Calculated properties

[GGA-PBEsol] Sc₃Al₂InN₆ (space group P31m), lattice parameters set to Ga₃Al₂InN₆ values: mean distance to the closest neighbouring atom = 1.908 angstrom, average distance from the Sc site to its 4 nearest neighbors = 1.997 angstrom
[GGA-PBEsol] BaSrMo₂O₆ (space group P4/mmm), -1.2% biaxial strain parallel to (001): mean density of states in a window of roughly ±0.2 eV centred on E_F = 0.341 states/eV per atom, strain energy per atom = 5.616 meV per atom, half-trace of the in-plane stress tensor (compression negative) = -5.791 GPa
[r²SCAN] NaNbO₃ (space group R3m), +2.4% biaxial strain parallel to (11-20): computed min. direct gap = 3.715 eV [lab value: unstrained NaNbO3 (Pbcm): smallest direct gap = 4.45 eV (295 K, spectroscopic ellipsometry)]
[LDA] CdSc₂SnO₆ (space group P-6m2): lowest zone-center optical phonon frequency (negative if imaginary) = -221.3 cm^-1
[GGA-PBEsol] Cd₃S₂Se (space group P2/m), under biaxial strain of -2.4% in the (001) plane, other dimensions fixed: mean density of states in a window of roughly ±0.4 eV centred on E_F = 0.109 states/eV per atom, strain energy per atom = 14.22 meV per atom, half-trace of the in-plane stress tensor (compression negative) = -4.811 GPa
[GGA-PBE] EuAg₅ (space group P6/mmm), +1% biaxial strain parallel to (0001): average volume per atom = 22.0 A^3/atom [lab value: unstrained EuAg5 (P6/mmm): volume = 21.17 Å³/atom (diffraction)]
[optB86b-vdW] PbSnSSe (space group Pmm2), -1.5% biaxial strain parallel to (001): strain energy per atom = 3.899 meV per atom, half-trace of the in-plane stress tensor (compression negative) = -1.500 GPa
[LDA] Bi₂Se₃ (space group Pnma), under biaxial strain of -4.5% in the (010) plane, other dimensions fixed: effective mass of electrons = 0.25 m_0 [lab value: unstrained Bi2Se3 (R-3m): electron mass = 0.155 m_e]
[SevenNet-l3i5 (machine-learned potential)] Sc₄AlGaN₆ (space group C2/m): lowest zone-center optical phonon frequency (negative if imaginary) = 92.19 cm^-1
[HSE06@PBE] ordered Sn₀.₅Si₀.₅O₂ (space group P2), under biaxial strain of +2.4% in the (100) plane, other dimensions fixed: computed min. direct gap = 3.937 eV
[GGA-PBEsol] Fe2GeS2Se (space group Pc): average volume per atom = 14.1 A^3/atom
[PET-OMAD-S (machine-learned potential)] Ru₂CTe (space group Pmn2₁) (remark: without LO-TO splitting): ω_max(Γ) = 649 cm^-1
[GGA-PBEsol] Sn₂GeSeTe₂ (space group P-3m1), -1.6% biaxial strain parallel to (0001) (remark: doubtful): strain energy per atom = 3.326 meV per atom
[PBE+U] RbGaCrO4 (space group Imm2): average volume per atom = 18.1 A^3/atom
[optB88-vdW] Li₂PNbS₆ (space group R3), uniaxial strain ε = +1% along [1-100]: computed electronic band gap = 0.68 eV
[r²SCAN] ordered In₀.₅Al₀.₅P (space group R3m), -1% biaxial strain parallel to (0001): m_h* (harmonic average over directions) = 0.340 m_0
[GGA-PBE] cubic Cs₃Sb: effective mass of electrons = 0.15 m_0
[PBE+SOC] ZrTe₂, sheet: mean density of states in a window of roughly ±0.2 eV centred on E_F = 0.313 states/eV per atom
[PET-OMat-S (machine-learned potential)] Al4Sb3As (space group P-43m): heat of formation = -0.21 eV atom⁻¹
[GGA-PBE] chalcopyrite AgAlSe₂, +3% biaxial strain parallel to (110): computed min. direct gap = 1.016 eV [lab value: unstrained AgAlSe2 (chalcopyrite, I-42d): band gap = 2.55 eV]
[GGA-PBE] CaLaAlO₄ (space group I4mm), +1% biaxial strain parallel to (110): strain energy per atom = 2.082 meV per atom, half-trace of the in-plane stress tensor (compression negative) = 2.899 GPa
[MS2] Ru₈N₅ (space group P4/mmm), lattice parameters set to Ta₈N₅ values: mean density of states in a window of roughly ±0.4 eV centred on E_F = 1.088 states/eV per atom, spin polarization near the Fermi level = -15.47 %, largest on-site spin moment = 0.908 Bohr magnetons
[GGA-PBE] rhombohedral Al₄C₃ (space group R-3m), uniaxial strain ε = -1% along [0001]: ⟨ε_⊥⟩ = 0.126 %
[GGA-PBE] ZrVS4 (space group P-6m2), -0.5% biaxial strain in the (0001) plane: net magnetization = 0.13 μB/atom